Calculated properties

Sr4Bi2O in #107 was studied in TM, where its computed smallest direct gap equals 0.993 eV. Na2CdSTe in #156 was studied in B3PW91, where its computed smallest direct gap equals 2.515 eV. Experimentally, HgS (P3221) has a band gap of 2.27 eV (roughly, an optical gap, at an unstated temperature). HgS (mercury sulfide) in #136 was studied in HSE06, where its computed smallest direct gap equals 0.556 eV. Mg3ZnSn2Si2O12 in #1 was studied in LAK (remark: doubtful: the cell isn't fully relaxed), where its computed smallest direct gap equals 3.334 eV. CaC2 (calcium carbide) in #139 (under 4 GPa) was studied in PBEsol, where its computed smallest direct gap equals 1.992 eV. Al8N2P4SbAs in Fmm2 was studied in r2SCAN, where its computed smallest direct gap equals 0.631 eV. Within MN15-L, CaB2Se4 in I4/m (on the lattice of CaB2S4) is found to have a computed smallest direct gap of 2.403 eV. BiS2 (bismuth disulfide) in #12 (+0.8% uniaxial deformation along [001]) was studied in GW (G0W0@r2SCAN), where its computed smallest direct gap equals 1.822 eV.